Simulation summary

Within DFT (PBEsol), monoclinic GeSi2N4 (Pm) (uniaxial strain ∥ [100]: +1.5%) is found to have a maximum first-shell bond length around germanium of 1.843 angstrom and an average strain perpendicular to the loading direction of -0.422 %.
Within SevenNet-l3i5 (machine-learned potential), monoclinic NiPt2CoSi4 (Pm) (remark: without LO-TO splitting) is found to have a highest Γ-point phonon frequency of 361 cm-1.
tetragonal Sn2SrPbO6 (P4/mmm) was studied in MACE-MPA-0 (machine-learned potential), where its isotropic shear modulus μ (Hill approximation) equals 81.79 GPa, its Hill-averaged Young's modulus equals 205.5 GPa, its elastic stiffness constant C11 equals 260.8 GPa, its elastic stiffness constant C12 equals 80.32 GPa, its elastic stiffness constant C13 equals 80.13 GPa and its elastic stiffness constant C33 equals 262.9 GPa.
Within GW (G₀W₀@PBEsol), rhombohedral BiSbSe2Te (R3m) is found to have a computed minimum direct band gap of 0.574 eV. When BiSbSe2Te (tetradymite solid solution, R-3m) is measured, the band gap is 0.3 eV (77 K, scanning tunneling spectroscopy).
Within PW91, monoclinic ordered W0.25Mo0.75 (P2/m) (under biaxial strain of -1.5% in the (001) plane) is found to have a DOS within ~0.2 eV of EF of 0.587 states/eV per atom.
Within MACE-MPA-0 (machine-learned potential), tetragonal In2SnSiO6 (I4/m) (remark: without LO-TO splitting) is found to have a highest Γ-point phonon frequency of 692 cm-1.
Within PET-OMAD-S (machine-learned potential), trigonal NbTaN (P3m1) is found to have a volume per atom of 13.2 Å3/atom.
Within PBE+D3, trigonal InBNP (P3m1) (under biaxial strain of -2.4% in the (0001) plane, other dimensions fixed) is found to have an energy relative to the unstrained structure of 16.37 meV/atom and a ⟨σ∥⟩ (tension positive) of -8.270 GPa.